Computed values

1. Ir₂NdB₂ (Fddd): r2SCAN (remark: 4f levels left out) calculated VBM–CBM gap 0.00 eV
2. GeSe (germanium monoselenide) (Cmcm): r²SCAN+rVV10 bulk elastic modulus 29 GPa; vs measured: GeSe (Pnma): bulk modulus = 37.9 GPa
3. PtZnNa₂O₄ (P2/c), start: r²SCAN, carriers: electrons: G0W0@r²SCAN smallest principal electron effective mass (G₀W₀) 0.75 m_0, largest principal electron effective mass (G₀W₀) 5.62 m_0, assured G0W0 electron DOS effective mass 2.37 m_0, G0W0 Fermi surface complexity factor for electrons 2.7, assured n-type complexity factor calculated with G0W0 2.6
4. RaAl2O4 (P6322): r2SCAN volume per atom 15.4 A^3/atom
5. LN-type zinc metastannate: r2SCAN lattice thermal conductivity κ_a at 300 K from r2SCAN BTE calculations 7.70 W/mK, κ_L along b at 300 K (r2SCAN, phonon BTE) 7.70 W/mK, c-axis lattice thermal conductivity at 300 K from the Boltzmann transport equation with r2SCAN 8.80 W/mK, mean free path above which phonons carry half of the heat at 300 K (Boltzmann transport, r²SCAN) 63.0 nm, κ_L (avg., isotopically pure, 300 K, r2SCAN-BTE) 8.16 W/mK, four-phonon scattering fraction for heat-carrying modes at 300 K from the Boltzmann transport equation with r2SCAN 12.5 %
6. NbInS₂ (P6̄m2): r2SCAN net magnetization 0.00 Bohr magnetons per atom
7. CuSrF₄ (I4/mcm): HSE06 thermal-conductivity-weighted median phonon mean free path at 300 K from HSE06 BTE calculations 26.8 nm, proportion of heat-carrying phonon scattering due to 4-phonon interactions at 300 K (Peierls-Boltzmann equation, HSE06 hybrid functional) 12.5 %, HSE06 lattice thermal conductivity for 50 nm grains normalized to the bulk value at 300 K 64 %
8. NbPd7 (I4/mmm): r2SCAN shear modulus of elasticity 76 GPa, Young modulus 202 GPa
9. Ta₃PbS₆ (P6₃/mcm): r²SCAN+rVV10 plasma frequency ω_p along a 2.79 eV, plasma frequency ω_p along b 2.79 eV, plasma energy along the c direction 0.62 eV, largest principal plasma frequency 2.79 eV
10. InAg₆Mg₃ (P2₁/m): r2SCAN calculated VBM–CBM gap 0.00 eV
11. Sc3RuAg2 (Cmmm): r2SCAN ΔE_f -0.41 eV atom⁻¹
12. CrP₂O₇ (P2₁): r2SCAN volumetric mass density 3.04 g cm⁻³, signed distance to the hull of all other phases (positive above) 12 meV per atom, cohesive energy 5.27 eV atom⁻¹
13. Nb₃Li₃TeO₁₂ (R3): r2SCAN volumetric mass density 4.95 g cm⁻³, signed distance to the hull of all other phases (positive above) 13 meV per atom, cohesive energy 5.59 eV atom⁻¹
14. CaZn5 (P6/mmm): r2SCAN ΔE_f -0.27 eV atom⁻¹; vs measured: formation enthalpy = -138.1 kJ/mol (ξ)
15. ordered Zr₀.₂₅Ti₀.₇₅C (Cmmm): r2SCAN bulk elastic modulus 250 GPa
16. tetragonal perovskite VPbO₃, temperature: 300, mass of: Pb, mass: 51.0: Boltzmann equation in r²SCAN+U, with Pb's mass set to 51 (remark: without scattering by spins) κ_l,avg (300 K, BTE, r2SCAN+U, mass of one element modified) 12.47 W/mK, maximum directional κ_lat at T = 300 K from the phonon BTE with r²SCAN+U force constants and an artificial mass for one element 15.18 W/mK, minimum over directions of the lattice thermal conductivity κ_l at 300 K from r2SCAN+U Boltzmann transport with mass substitution on one element 7.04 W/mK, ratio of κ_ph in the most conductive direction to that in the least conductive at 300 K with one element assigned a different mass (BTE, r2SCAN with Hubbard U) 2.16, average κ_L without isotope scattering at 300 K (r2SCAN+U BTE, one element's mass changed) 12.48 W/mK, a-axis phonon thermal conductivity κ_ph at T = 300 K (Boltzmann transport, r2SCAN with Hubbard U, one element's mass artificially changed) 15.18 W/mK
17. VTiO₃ (R3̄), temperature: 300: Boltzmann equation in r²SCAN+U (remark: without scattering by spins) average lattice thermal conductivity at 300 K (r2SCAN+U) 15.81 W/mK, r2SCAN+U BTE phonon thermal conductivity κ_ph in the direction of poorest heat conduction at 300 K 14.98 W/mK, ratio of κ_ph along the most conductive direction to that along the least conductive (300 K, Boltzmann equation, r²SCAN+U) 1.17
18. Fe₂Nb₄N (Fd3̄m): r2SCAN volume per atom 14.2 A^3/atom
19. GaInCuAgTe₄ (I4̄): r²SCAN+rVV10 r2SCAN-BTE phonon thermal conductivity at 300 K, maximised over all directions 3.67 W/mK
20. W₂Mg₄O₉ (C2/c): r²SCAN+U calculated Kane parameter E_p for the transition across the lowest direct bandgap 0.00 eV, calculated optical absorption edge minus bandgap 0.33 eV, birefringence at 589 nm 0.183, refractive index at 589 nm 2.11
21. Pd₄CaGe₂ (P4₂/mnm): r2SCAN calculated VBM–CBM gap 0.00 eV
22. brownmillerite-type dicalcium aluminate: r2SCAN ΔE_f -3.31 eV atom⁻¹; vs measured: Ca2Al2O5 (phase not stated): formation enthalpy = -704 kcal/mol (298 K)
23. Ga₂Sc₂Y₂O (I4/mmm): HSE06 thermal-conductivity-weighted median phonon mean free path at 300 K from HSE06 BTE calculations 45.8 nm, proportion of heat-carrying phonon scattering due to 4-phonon interactions at 300 K (Peierls-Boltzmann equation, HSE06 hybrid functional) 9.0 %
24. full-Heusler SnMnCo₂, (331) slab: r²SCAN+rVV10 vacuum work function 4.36 eV